First-principles data

Calculations on a sheet of W2ZrS3Se3 with DFT-PBEsol (remark: doubtful) yield an E_vac − E_CBM of 5.35 eV.
With GLLB-SC, we obtain for monoclinic YInGa4Al2N8 (No. 6) (+2.4% uniaxial deformation along [100]) a hole conductivity effective mass (directional harmonic mean) of 0.954 m_0.
With PET-OMAD-S (machine-learned potential), we obtain for monoclinic calcium tin lead oxide Ca4SnPbO8 (No. 10) ((100) in-plane biaxial strain of -2%) a strain energy of 8.016 meV atom⁻¹ and a ⟨σ∥⟩ (tension positive) of -4.989 GPa.
Calculations on hexagonal molybdenum rhenium sulfide Mo3ReS8 (No. 187) (-1.5% uniaxial deformation along [1-100]) with GFN1-xTB (tight binding) (remark: doubtful: it relaxed to a cell whose proportions differ from the given one's by over 8%) yield a N(E) within ~0.4 eV of EF of 0.201 states/eV per atom, a strain energy of 1.383 meV atom⁻¹ and an axial stress under uniaxial loading (tensile positive) of -1.669 GPa.
Calculations on Rb2Pd3Se4 (Fddd) with HSE06@PBE yield a calculated E_gap of 1.62 eV.
With DFT-PBEsol, we obtain for monoclinic GeSi2O6 (No. 5) (-1.2% uniaxial deformation along [001]) a calculated E_gap of 4.68 eV.
With PET-OMAD-S (machine-learned potential), we obtain for HfZr3 (P63/mmc) (-1.6% biaxial strain in the (0001) plane) an atomic volume of 21.9 A^3/atom.
With DFT-PBEsol, we obtain for hexagonal BaSi2 (barium silicide) (No. 191) a lowest zone-center optical phonon frequency (negative if imaginary) of -73.68 cm-1.
Calculations on cubic SiPb (No. 216) with DFT-PBEsol yield a N(E) within ~0.2 eV of EF of 0.100 states/eV per atom, an arithmetic mean of the Voigt and Reuss shear moduli of 26.84 GPa, a VRH-averaged elastic modulus E of 67.57 GPa, a relative energy E_rel (reference: I-4m2 structure) of -44.57 meV atom⁻¹, a Poisson's ratio (Voigt–Reuss–Hill average) of 0.259 and a longitudinal wave speed cL in a polycrystal of 3.538 km s⁻¹.
With DFT-PBEsol, we obtain for trigonal Na6S5O (No. 157) an atomic volume of 20.8 A^3/atom.
Calculations on hexagonal sodium platinum carbide NaPt3C (No. 191) with DFT-r2SCAN yield a crystal density of 14.04 g/cc, a nearest-neighbor distance averaged over all atoms of 2.239 Å, an a of 5.588 Å, a c-axis length of 5.423 Å and a mean C-site bond distance (CN = 6) of 2.121 Å.
With DFT-PBEsol, we obtain for cubic intermetallic NbMo (No. 221) a C44 of 66.95 GPa, a Poisson's ratio (Voigt–Reuss–Hill average) of 0.332, a longitudinal wave speed cL in a polycrystal of 6.005 km s⁻¹, a polycrystalline transverse sound velocity of 3.008 km s⁻¹ and a Debye temperature derived from elastic moduli of 396.5 K. Experiment gives Nb0.5Mo0.5 (alloy, bcc, Im-3m) a Debye temperature of 380 K (calorimetric).
Calculations on trigonal In6SbAs5 (No. 156) (-2% uniaxial deformation along [0001]) with DFT-PBE yield a strain energy of 3.127 meV atom⁻¹ and an axial stress under uniaxial loading (tensile positive) of -1.595 GPa.
Calculations on anatase TiO2 (I41/amd) with LDA (VWN) yield a calculated lowest direct bandgap of 2.375 eV. In the lab, it shows a smallest direct gap of 3.98 eV (anatase, experiment quoted from earlier work).
With PET-OMAD-S (machine-learned potential), we obtain for tetragonal Na5AuO2S (No. 123) an atomic volume of 19.4 A^3/atom.
With DFT (LDA), we obtain for luzonite AlGa3As4 (No. 215) a lowest zone-center optical phonon frequency (negative if imaginary) of 69.45 cm-1.
With GW (G₀W₀@PBE), we obtain for trigonal zirconium tin oxide ZrSnO4 (No. 164) ((0001) in-plane biaxial strain of +0.75%) a calculated E_gap of 3.41 eV.
With SevenNet-0+D3(BJ) (machine-learned potential), we obtain for monoclinic MnSiN2 (manganese silicon nitride) (No. 8) (-1.5% uniaxial deformation along [001]) an atomic volume of 9.9 A^3/atom. Experiment gives unstrained MnSiN2 (Pna21) a volume of 10.89 Å³/atom (diffraction).
With DFT-PBEsol, we obtain for monoclinic indium gallium phosphide InGaP2 (No. 8) (uniaxial [100] strain of +1.5%, laterally clamped) a hole conductivity effective mass (directional harmonic mean) of 0.160 m_0.
With PET-OMat-S (machine-learned potential), we obtain for rhombohedral GaBN2 (No. 160) (pressure: 10 GPa) a lowest zone-center optical phonon frequency (negative if imaginary) of 261.5 cm-1.
Calculations on cubic ScGe2TaO6 (No. 225) with DFT (LDA) (remark: doubtful) yield a hole conductivity effective mass (directional harmonic mean) of 1.553 m_0.
Calculations on trigonal Mg4GeSiO8 (No. 156) with DFT (LDA) yield an electron effective mass of 0.42 m_0.
With DFT-PBEsol, we obtain for rhombohedral sodium lithium niobium oxide NaLiNb2O6 (No. 146) (pressure: 4.5 GPa) an atomic volume of 10.9 A^3/atom.
Calculations on Ag (I4/mmm) with EAM (force field) yield an energy relative to fcc of 36.31 meV atom⁻¹.